DFT results

| formula | space group | system | theory | remark | result | expt. |
|---|---|---|---|---|---|---|
| CsCaSb | P4/nmm | - | PBE | - | density 3.69 g/cm³; cohesive energy 2.61 eV/atom | - |
| spinel ZnNi₂O₄ | - | - | r2SCAN | - | net magnetic moment 0.29 μB/atom | - |
| AmCmO₃ | P3m1 | - | HSE06 | - | calculated least direct gap 3.13 eV | - |
| Ce₂ZrO₆ | P3̄m1 | - | r2SCAN | - | volume 12.6 Å³/atom | - |
| PbTiBr6 | R-3 | - | r2SCAN+rVV10 | - | calculated band gap 1.49 eV | - |
| pyrite-type NiSe₂ | Pa3̄ | - | r2SCAN+rVV10 | - | density 6.69 g/cm³; energy above competing phases -42 meV/atom; cohesive energy 3.78 eV/atom; states at Fermi level 0.18 per eV per atom | density = 6.792 g/cm³ (pyrite, powder, X-ray) |
| FeVO₄ | I4₁md | - | r2SCAN | - | largest atomic moment 3.75 μB; magnetisation 0.00 T; lead of parallel spins over the best other order -107 meV per magnetic atom | FeVO4 (P-1): ordered moment = 4.51 μB (for Fe, the largest of three sites, along the ellipse's major axis, at 2 K, by neutron diffraction) |
| TlCoO₂ | R32 | - | r2SCAN | - | largest atomic moment 2.59 μB; magnetisation 0.00 T; lead of parallel spins over the best other order -189 meV per magnetic atom | - |
| Cu₆TaNbS₈ | P4̄m2 | - | HSE06 | - | calculated band gap with spin-orbit coupling 2.70 eV; density 4.38 g/cm³; energy above competing phases 0 meV/atom | - |
| MgVO₃ | R3̄ | - | r2SCAN+rVV10 | - | net magnetic moment 0.00 μB/atom | - |
| chalcopyrite CdSnP₂ | - | - | r2SCAN+rVV10 | - | shear modulus 31 GPa; Young's modulus 81 GPa | - |
| Cs₂KAg₂Cl₅ | Immm | - | r2SCAN+rVV10 | - | formation energy -1.64 eV/atom | - |
| HfCl₂ | R3m | - | r2SCAN+rVV10 | - | volume 20.7 Å³/atom | - |
| CeCuF₆ | C2/m | - | r2SCAN+rVV10 | - | calculated least direct gap 0.83 eV | - |
| Rb₂HgF₄ | R3m | - | HSE06 | - | volume 22.0 Å³/atom | - |
| Th₃Sc | Pm3̄m | - | r2SCAN | - | volume 30.6 Å³/atom | - |
| MnHfF₈ | C2/c | - | r2SCAN+rVV10 | - | volume 11.7 Å³/atom | - |
| Tl₂Pb₂Sb₂Te₃ | P3̄m1 | ISPIN = 1 | r2SCAN+rVV10 | - | formation energy -0.30 eV/atom | - |
| K₅NaP₂ | P6̄m2 | - | G₀W₀@r2SCAN | - | least direct gap by G0W0 from r2SCAN 1.16 eV; excess of the least direct gap over the band gap by G0W0 from r2SCAN 0.15 eV | - |
| VNiB₂ | Pmma | - | PBE | - | calculated band gap 0.00 eV | - |
| Ba₃Tb₂O₅Cl₂ | I4/mmm | - | r2SCAN+rVV10 | - | formation energy -3.38 eV/atom | - |
| Fe5(PO4)3(OH) | P21 | - | r2SCAN+U | - | density 4.22 g/cm³; energy above competing phases 35 meV/atom | - |
| HfICl | C2/m | - | r2SCAN+rVV10 | - | formation energy -1.33 eV/atom | - |
| TlCuTe₄ | P2₁2₁2₁ | - | r2SCAN+rVV10 | the crystal is unstable | energy given off on taking up O2 3.68 eV per molecule | - |